1T-HfS₂ (P3̄m1, #164), two-dimensional crystal, 3 layers
functional: LDA
computed Eg: 0.96 eV
experiment: bulk HfS2 (1T layered, P-3m1): band gap 2.0 eV

α-Ti(0001), 4.6 Å film
functional: MEAM (force field)
surface energy: 2.14 J/m²
experiment: Ti (P63/mmc): mean surface energy 1.7 J/m²

Mg2GeO4 (Imma), neutral Mg vacancy (site 1 of 3), 28-atom cell
functional: PBEsol
average outward relaxation of the first-neighbor shell around the defect: 0.086 Å
largest displacement of a host atom: 0.184 Å

AlInGaPSb₂ (C222₁, #20)
functional: LDA
E_f: -0.20 eV per atom

TaMoC₂ (P6̄m2, #187), point defect Nb_Ta, 1 in 9
functional: PBE
electronic density of states near the Fermi level (within about 0.4 eV): 0.468 states/eV per atom

ordered GaSe₀.₇₅S₀.₂₅ (P3m1, #156), neutral point defect Va_Se (site 2 of 3), under -2.4% of biaxial strain in the (0001) plane, 32-atom cell
functional: PBE+D3(BJ)
average outward relaxation of the first-neighbor shell around the defect: -0.253 Å
largest displacement of a host atom: 0.263 Å

Fe₂SiP(010) (Pmc2₁, #26), 5.9 Å film
functional: PBE
remark: doubtful
electronic density of states near the Fermi level (within about 0.2 eV): 1.388 states/eV per atom

ordered MoS₀.₅Se₁.₅ (Pmn2₁, #31)
functional: r2SCAN+rVV10
computed smallest direct gap: 1.366 eV

CoFe(112̄0) (P6̄m2, #187), 5.0 Å film
functional: PBE
remark: not the ground state; doubtful
electron spin polarization in an energy window around EF: -81.90 %

SnGe₄SiN₈ (C2/m, #12)
functional: PBE
lattice constant a: 10.24 Å
cell length b: 5.899 Å
c lattice constant: 5.954 Å

ordered ZnS₀.₅Se₀.₅(112̄0) (P3m1, #156), 9.6 Å film
functional: HSE06@PBE
computed Eg: 3.40 eV

NbMoS₄ (P6̄m2, #187), neutral point defect Oᵢ, under +3% of biaxial strain in the (0001) plane, 24-atom cell, from the pure elements
functional: rVV10
E_form: -0.43 eV

TiMoS₂Se₂ (P6̄m2, #187), point defect Sb_Ti, 1 in 4
functional: PBE+D3(BJ)
electronic density of states near the Fermi level (within about 0.4 eV): 0.316 states/eV per atom

ilmenite-type CoTiO₃(0001), 13.8 Å film
functional: PBEsol
electron work function: 4.77 eV

CdCl2-type NiCl₂, two-dimensional crystal, 3 layers
functional: LDA+U
ionization energy: 7.71 eV

ordered Ge₀.₄Si₀.₆ (Imm2, #44), neutral point defect Va_Si (site 1 of 6), 30-atom cell, Ge-rich
functional: r2SCAN+rVV10
E_form: 3.89 eV

ordered W₀.₅Mo₀.₅S₂, two-dimensional crystal
functional: HSE06
ionization energy: 6.21 eV

In5PAs4 (I-4m2), (100) surface, 6.5 Å film
functional: PBE
EA: 4.39 eV

Hf₂Ta₃NbN₆ (P6̄m2, #187)
functional: r2SCAN
electronic density of states near the Fermi level (within about 0.4 eV): 0.262 states/eV per atom

ordered Si₁.₅Ge₀.₅C(100) (I4̄m2, #119), 4.9 Å film
functional: r2SCAN
remark: doubtful
electronic density of states near the Fermi level (within about 0.2 eV): 0.285 states/eV per atom

LiCrPBr (P3m1), (11-20) surface, 7.0 Å film
functional: PBEsol
largest atomic spin magnetic moment: 3.393 Bohr magnetons

ordered Ge₁.₅Si₁.₅N₄ (P6̄, #174), point defect In_Si, 1 in 6
functional: r2SCAN
largest atomic spin magnetic moment: 0.152 Bohr magnetons

Al₄PAsSb₂ (P1, #1)
functional: HSE06@PBE
computed widest band gap in the vicinity of the Fermi level: 1.077 eV
computed gap between the highest occupied and lowest unoccupied levels: 1.077 eV

W2Mo2S3Se5 (P3m1), neutral S-on-Mo antisite (next to 6 Se), 36-atom cell
functional: PBE+D3(BJ)
average outward relaxation of the first-neighbor shell around the defect: 0.138 Å
largest displacement of a host atom: 0.242 Å

SnGeC2Si8 (Cm)
functional: PET-OMat-S (machine-learned potential)
B0: 89 GPa

wurtzite MgO(112̄0) (P6₃mc, #186), 13.2 Å film
functional: r2SCAN
ionization energy: 5.87 eV
experiment: MgO (Fm-3m): ionisation energy 9.1 eV (UPS)

B20 NiSi, point defect Fe_Ni, 1 in 16
functional: PET-OMat-S (machine-learned potential)
energy of substitution: -0.57 eV

rutile SnO₂(100), 9.7 Å film
functional: PBE
ionization energy: 7.99 eV
experiment: SnO2 (rutile, P42/mnm): ionisation energy 8.5 eV

beta-Si₃N₄(0001) (P6₃/m, #176), 4.4 Å film
functional: PBEsol
remark: doubtful: it includes the strain energy of another functional's geometry
surface energy: 3.03 J/m²
experiment: Si3N4 (phase not stated): mean surface energy 1.8 J/m² (powder, clean, not oxidised)

Ca3BN3 (P4/mmm), (110) surface, 10.0 Å film
functional: SevenNet-0+D3(BJ) (machine-learned potential)
surface energy: 0.77 J/m²

ordered Al₀.₅In₀.₅N (Cm, #8), point defect C_N (site 4 of 4), 1 in 16
functional: PBE
energy of substitution: 3.41 eV

Mg2SiO4 (Fd-3m), Ga substituting for Si, 12.5% Ga
functional: vdW-DF-C09
net magnetic moment of the simulation cell (spin only): 1 Bohr magnetons
largest atomic spin magnetic moment: 0.095 Bohr magnetons